First-principles data

According to OFR2, Cr3Fe (space group R-3m) (remark: doubtful: it includes the strain energy of another functional's geometry) has a heat of formation of 0.11 eV/atom.
At the DFT-HSE06 level, Cd2STe (space group I-42d) shows a heat of formation of -0.64 eV/atom.
According to rMS-RPBEl, Y3PSe2 (space group P-3m1) (remark: doubtful: it includes the strain energy of another functional's geometry) has a heat of formation of -1.80 eV/atom.
At the r²SCAN+SOC level, YRh2Sn (space group I4/mmm) (remark: doubtful: it includes the strain energy of another functional's geometry) shows a heat of formation of -0.83 eV/atom.
According to DFT (LDA), Rb5AgAs2 (space group R-3m) (remark: doubtful: it includes the strain energy of another functional's geometry) has a heat of formation of -0.33 eV/atom.
At the PET-OMAD-S+D3(BJ) (machine-learned potential) level, Ag2HgSnS3Te (space group Cm) shows a heat of formation of -0.21 eV/atom.
At the DFT-PBEsol level, Au8Ga3Sn2 (space group C2/m) shows a heat of formation of -0.10 eV/atom.
According to PET-MAD-S 1.6 (machine-learned potential), Al5GaNP3As2 (space group Pm) has a heat of formation of -0.61 eV/atom.
At the DFT-HSE06 level, Ga2GeTe (space group I-42d) shows a heat of formation of -0.25 eV/atom.
At the SCAN level, GaGe3C3N (space group Pm) (remark: doubtful: it includes the strain energy of another functional's geometry) shows a heat of formation of 0.17 eV/atom.
At the vdW-DF2 level, TiCo2Si (space group Fm-3m) (remark: doubtful: it includes the strain energy of another functional's geometry) shows a heat of formation of -0.46 eV/atom. Measurements on it find a formation enthalpy of -245.6 kJ/mol (powder, 298 K, high-temperature direct synthesis calorimetry).
At the SevenNet-0 (machine-learned potential) level, Mg3Pt2PdGa3 (space group P-62m) (remark: doubtful: it relaxed to a cell whose proportions differ from the given one's by over 8%) shows a heat of formation of -0.69 eV/atom.